cubic Cd₂AgSc [Fm3̄m], -0.8% biaxial strain in the (111) plane
functional: HSEsol
computed band gap: 0.00 eV

rhombohedral CuSiSbS [R3m], on the lattice of CuSiAsS
functional: HSE
computed band gap: 0.85 eV

monoclinic HgMn₃Te₄ [Pm]
functional: TM
remark: not the ground state
computed band gap: 0.00 eV

triclinic Ga₂AgLiSe₃Te [P1], on the lattice of LiAgAl2Se3Te
functional: GGA-PBEsol
computed band gap: 1.16 eV

tetragonal Al₂CaSe₄ [I4̄]
functional: r²SCAN
computed band gap: 3.73 eV

3R-molybdenum diselenide, +1.5% uniaxial strain along [1-100], other dimensions held
functional: DD-RSH-CAM
computed band gap: 1.43 eV
experimental value: MoSe2 (R3m): optical gap 1.54 eV (nanostructure, 1 layer, photoluminescence)

tetragonal Al₂CS [I4̄2d]
functional: HSE
computed band gap: 2.53 eV

tetragonal tin carbide (SnC) [P4₂/mnm]
functional: DD-RSH-CAM
computed band gap: 1.63 eV

zinc-blende BP [F-43m], -2.4% biaxial strain in the (111) plane
functional: HSE
computed band gap: 1.85 eV
experimental value: unstrained BP (adamantine, F-43m): band gap 2.0 eV (300 K)

orthorhombic H₅NBr₂ [Imm2]
functional: DD-PBE0
computed band gap: 7.40 eV

orthorhombic ZnSiSbAs [I2₁2₁2₁]
functional: LDA
computed band gap: 0.29 eV

trigonal GaBP₂ [P3m1]
functional: sX-LDA
computed band gap: 0.65 eV

Zn6STe5 [C222]
functional: r²SCANh
computed band gap: 2.23 eV

trigonal copper indium sulfide (CuInS₂) [P3m1]
functional: r²SCAN
computed band gap: 0.56 eV
experimental value: CuInS2 (chalcopyrite, I-42d): band gap 1.43 eV

tetragonal K₃CsH₄ [I4/mmm], at 3 GPa
functional: HSE
computed band gap: 3.32 eV

Na2TlInI4 [P2/m]
functional: revM06
computed band gap: 4.29 eV

K2NiF4-type strontium orthotitanate, +0.5% biaxial strain in the (110) plane
functional: GGA-PBEsol
computed band gap: 1.97 eV
experimental value: unstrained Sr2TiO4 (I4/mmm): band gap 3.25 eV (powder, photoelectrochemical photocurrent spectrum)

Cs2AgTaSe4 [Fddd]
functional: HSE
computed band gap: 3.04 eV

Ba2RuInO6 [Fm-3m], +0.5% biaxial strain in the (111) plane
functional: HSE
remark: not the ground state
computed band gap: 2.41 eV

cubic MoMgSrRaO₆ [F4̄3m], on the lattice of BaSrMgMoO6
functional: r²SCANh
computed band gap: 3.33 eV

monoclinic PbGe₃Se₂Te₂ [Cm]
functional: HSE
computed band gap: 0.90 eV

rhombohedral BiGaMg₂O₆ [R3], -4.5% biaxial strain in the (10-10) plane, other dimensions held
functional: r²SCAN+D4
computed band gap: 2.27 eV

trigonal Ga₃Fe₂ [P3̄m1]
functional: optB88-vdW
computed band gap: 0.00 eV

B2 TiCo [Pm-3m], +2.25% shear strain between [001] and [110]
functional: GGA-PBEsol
computed band gap: 0.00 eV
experimental value: unstrained TiCo (Pm-3m): band gap 0 eV (a metal, no gap)